We ran B1WC on NaPS2 (space group Cc) and found that its calculated band gap is 2.67 eV. When K<sub>2</sub>TeBr<sub>4</sub>I<sub>2</sub> (space group #87) (+3% equibiaxial strain in (001), other strain components zero) is calculated with TPSSh, the calculated smallest direct gap is 2.792 eV. When intermetallic Nb<sub>4</sub>CoIr<sub>3</sub> (space group #139) is calculated with HSE12s, the density of states within about 0.4 eV of the Fermi level is 0.744 states/eV per atom, the highest zone-centre vibration of the computed cell is 265.8 cm⁻¹ and the energy of mixing from NbIr and NbCo in the P4/mmm structure is 2.789 meV/atom. We ran r2SCAN meta-GGA on CdHe<sub>2</sub>TiF<sub>6</sub> (space group #225) and found that its density is 3.429 g/cm³, its mean distance to the nearest neighbour is 2.110 Å, its lattice constant a is 8.177 Å and its mean distance from the Cd site to its 6 nearest neighbours is 2.219 Å. We ran r2SCAN meta-GGA on ordered Ba<sub>0.5</sub>Sr<sub>0.5</sub>Te (space group #166) and found that its volume is 40.8 Å³/atom. We ran DFT (PBEsol) on strontium ruthenium hydride (Sr<sub>2</sub>RuH<sub>6</sub>) (space group #225) (under biaxial strain of +3% in the (001) plane) (remark: without LO-TO splitting) and found that its highest zone-center phonon is 1764 cm-1. When sodium gallium oxide (NaGaO<sub>2</sub>) (space group #122) is calculated with DFT-LDA, the volume is 12.4 Å³/atom. When NaGaO2 (Pna21) is measured, the volume is 13.12 Å³/atom (diffraction). When intermetallic AgPtCu (space group #129) (at the lattice parameters of CoPtCu) is calculated with HSE06 hybrid DFT, the density of states within about 0.2 eV of the Fermi level is 0.247 states/eV per atom. When magnesium scandium vanadium nitride (MgScV<sub>2</sub>N) (space group #123) is calculated with HSE06 hybrid DFT, the formation energy is -0.48 eV/atom. When Sr<sub>2</sub>AuO<sub>2</sub>Cl (space group #166) is calculated with r2SCAN50, the calculated band gap is 6.83 eV. When Rb<sub>3</sub>Cr<sub>3</sub>Se<sub>5</sub>S (space group #8) is calculated with DFT-LDA (remark: doubtful: it includes the strain energy of another functional's geometry), the energy of mixing from RbCrSe2 and RbCrS2 in the R3m structure is 2.458 meV/atom. We ran WC on B<sub>2</sub>AsSb (space group #160) (under biaxial strain of +0.8% in the (0001) plane) and found that its volume is 16.3 Å³/atom. When potassium gold sulfide (KAuS<sub>2</sub>) (space group #47) is calculated with r2SCAN meta-GGA, the formation energy is -0.68 eV/atom. When intermetallic TaAl<sub>2</sub>W<sub>6</sub>Ti<sub>3</sub> (space group #44) is calculated with r2SCAN meta-GGA, the density of states within about 0.4 eV of the Fermi level is 0.751 states/eV per atom, the highest zone-centre vibration of the computed cell is 344.8 cm⁻¹ and the energy of mixing from TaW2Ti and AlW2Ti in the Imm2 structure is 16.59 meV/atom. When tungsten gallium silicide (W<sub>2</sub>GaSi<sub>3</sub>) (space group #99) is calculated with SCAN, the density of states within about 0.2 eV of the Fermi level is 0.319 states/eV per atom. When intermetallic Zr<sub>6</sub>NiGa<sub>2</sub> (space group #189) (at a pressure of 6 GPa) is calculated with DFT (PBEsol), the volume is 18.4 Å³/atom. When Zn<sub>4</sub>Hg<sub>2</sub>Se<sub>4</sub>TeS (space group #8) is calculated with PET-MAD-S 1.6 (machine-learned potential), the volume is 25.3 Å³/atom. We ran DFT (PBEsol) on intermetallic Ti<sub>2</sub>CuPdGa<sub>2</sub> (space group #187) and found that its elastic constant C33 is 208.3 GPa, its elastic constant C44 is 53.16 GPa, its Drude plasma energy (mean over directions) is 4.523 eV, its Drude plasma energy (in the basal plane) is 2.722 eV, its Drude plasma energy (along c) is 6.824 eV and its resistivity times mean free path, ρλ (mean over directions) is 9.387 10⁻¹⁶ Ω m². When intermetallic EuMg<sub>2</sub>Au (space group #63) is calculated with HSEsol (remark: without LO-TO splitting), the highest zone-center phonon is 234 cm-1. We ran Stillinger-Weber (force field) on HgZn3Se2Te2 (space group Cm) and found that its lowest optical phonon at the zone centre (negative if imaginary) is 58.10 cm⁻¹. We ran HSEsol on wurtzite ZnO (space group #186) (+2.25% shear, axes [0001] and [1-100]) and found that its calculated smallest direct gap is 2.359 eV. Experimentally, unstrained ZnO (P63mc) has a band gap of 3.4 eV (0 K). When sodium cobalt fluoride (NaCoF<sub>6</sub>) (space group #148) (at the lattice parameters of NaIrF<sub>6</sub>) is calculated with DFT (PBEsol) (remark: doubtful: it relaxed to a cell whose proportions differ from the given one's by over 8%), the density of states within about 0.2 eV of the Fermi level is 0.977 states/eV per atom and the spin polarisation near the Fermi level is -100 %. When ordered AlAs<sub>0.5</sub>Sb<sub>0.5</sub> (space group #31) (at a pressure of 6 GPa) is calculated with DFT (PBEsol), the lowest optical phonon at the zone centre (negative if imaginary) is 14.32 cm⁻¹, the mean lattice thermal conductivity at 300 K is 12.58 W/(m K) and the mean lattice thermal conductivity at 300 K with a single isotope of each element is 12.66 W/(m K). When ordered Cs<sub>0.5</sub>Na<sub>0.5</sub>MgSb<sub>0.25</sub>As<sub>0.75</sub> (space group #107) (under biaxial strain of -1.2% in the (001) plane) is calculated with B1WC, the calculated band gap is 1.57 eV. We ran PET-MAD-S 1.6 (machine-learned potential) on Ba2SSe (space group R3m) and found that its mean lattice thermal conductivity at 300 K is 2.791 W/(m K), its lattice thermal conductivity across the c axis at 300 K is 2.717 W/(m K), its lattice thermal conductivity along the c axis at 300 K is 2.937 W/(m K) and its mean lattice thermal conductivity at 300 K with a single isotope of each element is 2.810 W/(m K). We ran DFT (PBEsol) on BaCa2SeO6 (space group R-3) (-2% biaxial strain in the (0001) plane) and found that its energy relative to the unstrained cell is 9.260 meV/atom and its mean in-plane stress, positive in tension is -5.096 GPa. We ran GW (G0W0 from HSE06) on intermetallic RuAl<sub>2</sub> (space group #70) (+0.75% strain applied along the [010] axis) and found that its calculated band gap is 1.11 eV. In the lab, unstrained RuAl2 (Fddd) shows a band gap of 0.3 eV (polycrystal, 95% dense, Arrhenius fit of resistivity above 500 K). When ordered BaSr<sub>0.5</sub>Ca<sub>0.5</sub>BiBr (space group #160) is calculated with DFT (PBEsol), the static dielectric constant is 11.6. We ran HSE06 hybrid DFT on titanium ruthenium telluride (TiRuTe) (space group #216) and found that its calculated band gap is 1.69 eV. We ran DFT (PBEsol) on CsMgN3O6 (space group R3) and found that its volume is 13.4 Å³/atom. When TiSTe (space group #187) is calculated with r2SCAN+D3(BJ), the density of states within about 0.2 eV of the Fermi level is 0.637 states/eV per atom, the spin polarisation near the Fermi level is 24.43 % and the largest spin moment on one atom is 0.108 μB. We ran HSE06 hybrid DFT on NiAs-type ScTe (+2% strain applied along the [1-100] axis) and found that its density of states within about 0.2 eV of the Fermi level is 0.517 states/eV per atom, its energy relative to the unstrained cell is 2.093 meV/atom and its uniaxial stress, positive in tension is 1.391 GPa.